First-principles data

L10 FeNi (P4/mmm), at 4 GPa / EAM (force field) (remark: without LO-TO splitting) / highest optical phonon frequency at Γ: 533 1/cm
Hg3Pt2Se2Te3 (C2/m) / DFT-PBEsol / enthalpy of formation: -0.17 eV atom⁻¹
U3O8 (P-62m) / HSE12s / net spin moment: 0.18 Bohr magnetons per atom
Co4FeNi12Pt (P-1), -1% uniaxial deformation along [100] / hybrid DFT (HSE06) / net spin moment: 1.15 Bohr magnetons per atom
As2F12Zn (P-1), under an applied pressure of 4.5 GPa / optB88-vdW / CBM effective mass: 0.72 m_0
In2Ti3 (R-3m) / DFT (r2SCAN) / V/N: 19.0 Å^3/atom
KLaO6Sn2 (P4/mmm) / DFT (r2SCAN) / CBM effective mass: 0.24 m_0
I4InO12Rb (C2), +1% (001) biaxial strain / DFT (r2SCAN) / V/N: 17.4 Å^3/atom
Ag9Cu3Sn4 (Pm), -4.5% biaxial strain in (010), no Poisson relaxation / DFT (r2SCAN) / mean density of states in a window of roughly ±0.4 eV centred on EF: 0.223 states/eV per atom / direction-averaged in-plane stress σip (positive for tension): -12.74 GPa
GaN4PZn2 (I-4) / MACE-MPA-0 (machine-learned potential) / C44: 139.6 GPa / isotropic Poisson ratio (VRH): 0.267 / longitudinal wave speed cL in a polycrystal: 7.112 km/s / polycrystalline transverse sound velocity: 4.009 km/s / ΘD (elastic): 598.6 K
LiLa2RuO6 (P21/c), -1% uniaxial strain along [100] / DFT (r2SCAN) / a-axis length: 5.490 Å / b: 5.674 Å / c-axis lattice parameter: 9.572 Å / crystal density: 6.539 g/cm³ / mean nearest-neighbour distance: 2.056 Å / shortest bond length from Ru to its first coordination sphere: 1.952 Å; vs experiment: LiLa2RuO6 (P21/c): a = 5.556, b = 5.598 Å (powder, 300 K, neutron diffraction, on the paper's own axes)
copper(II) oxide (P4_2/mmc), +0.75% (110) biaxial strain / PBEsol+DMFT / calculated E_gap: 2.42 eV
Al5As4Sb (I-4) / vdW-DF2 / lowest q = 0 optical phonon frequency ν_opt (minus sign if imaginary): 100.5 1/cm
CsHI2 (I4/mcm), -1% uniaxial deformation along [100] / r²SCAN+SOC / directional harmonic mean hole mass ⟨1/mh*⟩⁻¹: 0.805 m_0 / strain energy per atom: 0.139 meV atom⁻¹ / applied uniaxial stress (σ > 0 for tension): -0.104 GPa
AgAu3In (C2/c) / DFT-PBEsol / incompressibility: 136 GPa
AlGaIn3N5 (R3m), -0.75% uniaxial deformation along [11-20] / r²SCAN+D4 / V/N: 13.5 Å^3/atom
CrFe2Mn (Fm-3m) / MACE-MPA-0 (machine-learned potential) / longitudinal wave speed cL in a polycrystal: 5.247 km/s / polycrystalline transverse sound velocity: 3.140 km/s / ΘD (elastic): 460.9 K
Fe9Co2Mn (P4/mmm) / DFT (r2SCAN) / enthalpy of formation: -0.05 eV atom⁻¹
In2Al5P6As (R3m), +1.5% biaxial strain in the (11-20) plane / PET-OMAD-S (machine-learned potential) / strain energy per atom: 4.446 meV atom⁻¹ / direction-averaged in-plane stress σip (positive for tension): 2.145 GPa
Co8P8Se3Te5 (P1), -1% (001) biaxial strain / GW (G₀W₀@PBEsol) / calculated E_gap: 0.88 eV
O3RbSn2Tl (R-3m) / BEEF-vdW / directional harmonic mean hole mass ⟨1/mh*⟩⁻¹: 0.333 m_0 / median photon energy of the optical transitions: 3.989 eV
Al2C2Cr3Nb (P3m1), -2% (0001) biaxial strain / DFT (r2SCAN) (remark: doubtful: the average over energy may be far from the value at the Fermi level itself, and can even change the other way) / mean density of states in a window of roughly ±0.2 eV centred on EF: 0.630 states/eV per atom
zinc titanium nitride (P3m1) / TASK / directional harmonic mean hole mass ⟨1/mh*⟩⁻¹: 0.420 m_0
C14N2H6SeO (P1) / rVV10 / V/N: 10.4 Å^3/atom